Q: What does r2SCAN+D3(BJ) give for HfV2SnS8 (space group P2/m) (on the lattice of TiV2SnS8)?
A: The net spin moment is 0.17 μB per atom.

Task: estimate the r²SCAN result for tetragonal Fe5CoRh2 (space group P42/mmc, #131).
Answer: net spin moment 2.33 μB per atom

Task: estimate the PBEsol result for Rb2FeSe2O6 (space group R-3m) (on the lattice of K2FeSe2O6).
Answer: net spin moment 0.36 μB per atom

Q: What does rVV10 give for MnTaMoIr (space group P42/mmc)?
A: The net spin moment is 0.77 μB per atom.

Task: estimate the LDA result for monoclinic Ag3Rh3Co6Al4 (space group Cm, #8).
Answer: net spin moment 0.56 μB per atom

Task: estimate the r2SCAN+D3(BJ) result for 1T-vanadium(IV) selenide (external pressure of 0.5 GPa).
Answer: net spin moment 0.36 μB per atom

Q: What does BEEF-vdW give for tetragonal Cs2MnF5 (space group P4/mmm, #123) (+1.5% (001) biaxial strain) (remark: not the ground state)?
A: The net spin moment is 0.50 μB per atom.

Task: estimate the HSE06 result for CsCl-type MnRh.
Answer: net spin moment 2.35 μB per atom

Q: What does AM05 give for MnCo4Al5 (space group P4/mmm)?
A: The net spin moment is 0.18 μB per atom.

Task: estimate the HLE17 result for rhombohedral Sr3Cr2N8 (space group R-3m, #166) (at the lattice parameters of Sr3Cr2O8).
Answer: net spin moment 0.46 μB per atom

Q: What does PBEsol give for tetragonal RuPtNi2Ge2 (space group P4mm, #99)?
A: The net spin moment is 0.03 μB per atom.

Q: What does DD-r2SCANH give for trigonal RaMnTeO6 (space group P312, #149) (external pressure of 4 GPa)?
A: The net spin moment is 0.33 μB per atom.

Task: estimate the LDA (VWN) result for AgMnF3 (space group Pm-3m) (on the lattice of AgZnF3).
Answer: net spin moment 0.95 μB per atom

Task: estimate the LDA result for MnRhCoGe (space group F-43m).
Answer: net spin moment 1.24 μB per atom
As measured, MnRhCoGe (F-43m) has a saturation moment per atom of 1.225 μB (LiMgPdSn-type (Y-type) cubic Heusler, 5 K, vibrating sample magnetometry up to 50 kOe).

Q: What does HSE06 give for tetragonal CoPtAg2Al4 (space group P4mm, #99)?
A: The net spin moment is 0.13 μB per atom.

Q: What does PBEsol give for rhombohedral La2VNiO6 (space group R-3, #148) (remark: not the ground state)?
A: The net spin moment is 0.24 μB per atom.

Task: estimate the HSE06 result for RaIrPtO6 (space group P312) (remark: doubtful: the run may have ended in a false, metastable or unconverged electronic or spin state).
Answer: net spin moment 0.11 μB per atom

Q: What does r2SCAN+SOC give for Co2Pt7 (space group P-31m)?
A: The net spin moment is 0.69 μB per atom.

Task: estimate the PBEsol result for cubic trimanganese silicide (space group Fm-3m, #225) (+1% (001) biaxial strain) (remark: doubtful).
Answer: net spin moment 0.27 μB per atom

Task: estimate the HSE06 result for BaCu3O4 (space group Cmmm) (+0.75% uniaxial strain along [001]) (remark: doubtful).
Answer: net spin moment 0.12 μB per atom

Task: estimate the HSE06 result for tetragonal FeIr4Cd3 (space group P4/mmm, #123).
Answer: net spin moment 0.57 μB per atom

Q: What does HISS give for CrB-type manganese monoboride (+2% (001) biaxial strain)?
A: The net spin moment is 1.41 μB per atom.
Measurements on unstrained MnB (Cmcm) find a saturation moment per atom of 0.77 μB (10 K, vibrating-sample magnetometry).

Task: estimate the rMS-RPBEl result for MnTaSe3 (space group P21/m).
Answer: net spin moment 0.00 μB per atom

Task: estimate the PBEsol result for tetragonal CsRb2RhO4 (space group I-4m2, #119) (-2% uniaxial strain parallel to [001]).
Answer: net spin moment 0.25 μB per atom